RPBE predicts that Ru$_{11}$Pt [Pmm2] has a theoretical E$_{gap}$ of 0.00 eV.
Measurements on Cd (P63/mmc) find a volume of 21.59 Å³/atom (diffraction). DFT-r2SCAN gives hcp cadmium a V/N of 22.0 Å³/atom.
DFT-PBEsol predicts that Ga$_4$Al$_2$N$_3$P$_3$ [P3m1] (remark: doubtful) has a shear modulus (VRH average) of 60.67 GPa, a Hill-averaged Young's modulus of 154.7 GPa, an elastic stiffness coefficient c$_{11}$ of 196.5 GPa, an elastic stiffness coefficient c$_{12}$ of 61.63 GPa, an elastic stiffness coefficient c$_{13}$ of 70.07 GPa and an elastic stiffness coefficient c$_{33}$ of 238.1 GPa.
Experiment gives unstrained ZrO2 (Pca21) a volume of 11.28 Å³/atom (diffraction). DFT-PBEsol gives ZrO2 [Pca21] (+2.4% uniaxial strain along [100]) a V/N of 11.3 Å³/atom.
In the lab, BP (zinc blende, F-43m) shows a highest zone-centre phonon of 794 cm⁻¹ (300 K, Raman scattering). DFT-PBEsol gives wurtzite boron phosphide (remark: without LO-TO splitting) a highest optical phonon frequency at Γ of 807 1/cm.
In experiments on Fe (bct, I4/mmm), the saturation moment per atom is 2.2 μB (40 K, 0.8 nm film on MgO(001), Au capped, polarised neutron reflection). DFT-r2SCAN predicts that Fe [I4/mmm] (+2.4% uniaxial strain along [001]) has a magnetization M of 0.00 μ_B/atom.
DFT-PBEsol gives L10 CoNi (at 10 GPa) a length of lattice vector a of 2.395 Å, a length of lattice vector c of 3.486 Å, a volumetric mass density of 9.767 g/cm3, an average nearest-neighbor distance ⟨d$_{NN}$⟩ of 2.395 Å, a shortest center-to-vertex distance in the Ni coordination polyhedron of 2.395 Å and a largest Ni–ligand distance in the first coordination shell of 2.430 Å.
Experimentally, CO2 (dry ice, Pa-3) has a density of 1560 kg/m³, or 1.56 g/cm³. DFT-PBE gives carbon dioxide [R32] a volumetric mass density of 2.594 g/cm3, an average nearest-neighbor distance ⟨d$_{NN}$⟩ of 1.396 Å, a length of lattice vector a of 6.643 Å, a length of lattice vector c of 6.634 Å and a ⟨d⟩ from the C site to its 4 NNs of 1.399 Å.
PET-OMAD-S (machine-learned potential) gives InBC [P63/mmc] a V/N of 12.3 Å³/atom.
PET-OMAD-S (machine-learned potential) predicts that AlGa$_2$P$_2$As [Imm2] has a lowest q = 0 optical phonon frequency ν$_{opt}$ (minus sign if imaginary) of 88.10 1/cm.
DFT-PBEsol predicts that triclinic bismuth niobate has a formation enthalpy of -2.18 eV atom⁻¹.
PET-OMat-S (machine-learned potential) gives Mn$_3$Co$_2$PtGe$_6$ [Cmmm] a shear modulus (VRH average) of 74.26 GPa, a Hill-averaged Young's modulus of 190.6 GPa, a Voigt-Reuss-Hill Poisson ratio ν$_{VRH}$ of 0.283, a longitudinal wave velocity of the polycrystalline aggregate of 5.441 km/s, a S-wave velocity of the polycrystalline material of 2.993 km/s and an elastic-constant Debye temperature T$_D$ of 400.5 K.
r2SCAN+rVV10 gives the rubidium vanadium chromium oxide RbVCrO₆ [Imma] (pressurized to 4 GPa) a m$_e$* of 0.48 m₀.
DFT-PBE gives chalcopyrite LiGaTe2 [I-42d] a V/N of 30.8 Å³/atom.
MACE-MPA-0 (machine-learned potential) predicts that potassium cobalt fluoride [P4/mmm] ([110] axis strained uniaxially by -0.8%) has an elastic strain energy of 0.204 meV atom⁻¹ and a uniaxial stress (tension positive) of -0.574 GPa.
In experiments on unstrained InS (Pnnm), the smallest direct gap is 2.44 eV (single crystal, 300 K, optical measurements). r2SCAN0 gives indium monosulfide [C2/m] (-1% biaxial strain parallel to (001)) a theoretical direct gap E$_g$,dir of 3.156 eV.
SevenNet-l3i5 (machine-learned potential) gives Ba$_2$LuAg$_3$O$_6$ [P4/mmm] a lowest q = 0 optical phonon frequency ν$_{opt}$ (minus sign if imaginary) of -91.97 1/cm.
PBE+SOC predicts that GeSb2Se4 [I-4m2] (remark: doubtful: it includes the strain energy of another functional's geometry) has a formation enthalpy of -0.14 eV atom⁻¹.
PBE+D3(BJ) gives ordered In$_{0.5}$Al$_{0.25}$Ga$_{0.25}$S$_{0.25}$Se$_{0.75}$ [P3m1] ([1$\bar{1}$00] axis strained uniaxially by -1.6%) a m$_e$* of 0.15 m₀.
DFT-PBE predicts that ordered RbTa$_{0.5}$Nb$_{0.5}$O$_3$ [Fm$\bar{3}$m] has a m$_e$* of 0.40 m₀.
Experiment gives SiO2 (P42/mnm) at ambient pressure an optical gap of 8.75 eV (single crystal, 290 K, optical absorption threshold). DFT-HSE06 gives rutile-type silica (at 6 GPa) a theoretical direct gap E$_g$,dir of 7.538 eV.
DFT-PBEsol predicts that LiAg$_3$O$_2$ [Ibam] (+2.25% biaxial strain parallel to (001), zero out-of-plane strain) has a theoretical E$_{gap}$ of 0.74 eV.
MACE-MPA-0 (machine-learned potential) predicts that Cu$_2$BiGaO$_4$ [P$\bar{3}$m1] has a shear modulus (VRH average) of 21.54 GPa, a Hill-averaged Young's modulus of 60.38 GPa, an elastic stiffness coefficient c$_{11}$ of 111.9 GPa, an elastic stiffness coefficient c$_{12}$ of 81.88 GPa, an elastic stiffness coefficient c$_{13}$ of 80.94 GPa and an elastic stiffness coefficient c$_{33}$ of 271.9 GPa.
rev-vdW-DF2 gives ordered W$_{0.25}$Mo$_{0.75}$S$_2$ [Pmm2] (remark: doubtful) a m$_e$* of 0.71 m₀.